DFT results

HSEsol run on Ce2S2Te in P-3m1 finished: magnetization M = 0.40 Bohr magnetons per atom
hybrid DFT (HSE06) run on hematite (Fe₂O₃), FM spin arrangement finished: magnetization M = 2.00 Bohr magnetons per atom; vs measured: Fe2O3 (α (hematite), R-3c): saturation moment per atom = 0.002 μB (in a saturating field, along perpendicular to [111], weak ferromagnetic moment of canted antiferromagnet)
DFT (PBEsol) run on honeycomb Na₂IrO₃ finished: magnetization M = 0.16 Bohr magnetons per atom
DFT (PBEsol) run on Sr₂ZrRuO₆ in P4/mmm (remark: not the ground state; doubtful) finished: magnetization M = 0.08 Bohr magnetons per atom
DFT (PBE) run on Mn₃Fe₂RuAs₃ in Amm2, +0.8% strain applied along the [100] axis finished: magnetization M = 1.40 Bohr magnetons per atom
DFT (PBEsol) run on MnZn in Pm3̄m (remark: not the ground state) finished: magnetization M = 1.48 Bohr magnetons per atom
PBE+U run on Ag₂Ti₈CrO₁₉ in C2/m finished: magnetization M = 0.07 Bohr magnetons per atom
DFT (PBEsol) run on Fe₂AsBr in P6̄m2 finished: magnetization M = 0.92 Bohr magnetons per atom
revTPSS run on TlFeO₃ in R3̄c, biaxially strained by -3% in the (101̄0) plane finished: magnetization M = 0.59 Bohr magnetons per atom
DFT (LDA) run on Ti₃VO₈ in Cm, biaxially strained by -1% in the (001) plane finished: magnetization M = 0.08 Bohr magnetons per atom
DFT (PBE) run on LiFePO4 in Pnma, -0.8% biaxial strain in the (100) plane (remark: not the ground state) finished: magnetization M = 0.57 Bohr magnetons per atom; vs measured: unstrained LiFePO4 (orthorhombic olivine, Pnma): saturation moment per atom = 0.6286 μB (single crystal, in a saturating field, 5 K, pulsed-field magnetization)
HSE03 run on NaMnO₂ in P1̄, +0.5% strain applied along the [001] axis finished: magnetization M = 0.00 Bohr magnetons per atom
PBE+rVV10L run on FePtPd in Imm2 finished: magnetization M = 1.22 Bohr magnetons per atom
DFT (LDA) run on CoCu in P6̄m2 finished: magnetization M = 0.79 Bohr magnetons per atom
DFT (PBEsol) run on NaLiMn₄S₈ in F4̄3m, 5 GPa finished: magnetization M = 0.71 Bohr magnetons per atom
DFT (PBE) run on NbRu₂Mn in Fm3̄m finished: magnetization M = 1.03 Bohr magnetons per atom
hybrid DFT (HSE06) run on Pd₂FeNiO₄ in C2/m finished: magnetization M = 0.31 Bohr magnetons per atom
WC run on CoAuSn4 in C2/m finished: magnetization M = 0.10 Bohr magnetons per atom
PBEsol+U run on rhodochrosite (MnCO3) in R-3c, spins ferromagnetic finished: magnetization M = 1.00 Bohr magnetons per atom
revPBE run on Ba₂Mn₃As₂O₂ in I4̄m2 finished: magnetization M = 0.49 Bohr magnetons per atom
DFT (PBE) run on AuNi4In3 in P-6m2 finished: magnetization M = 0.22 Bohr magnetons per atom
DFT (PBEsol) run on Fe₅Co₆Pt₂Ni in P4mm finished: magnetization M = 1.79 Bohr magnetons per atom
DFT (LDA) run on L12 MnNi3 in Pm-3m finished: magnetization M = 1.22 Bohr magnetons per atom; vs measured: saturation moment per atom = 1.02 μB (Cu3Au type (L1_2))
DFT (PBE) run on YCrO3 in R-3c, -0.5% biaxial strain in the (0001) plane finished: magnetization M = 0.00 Bohr magnetons per atom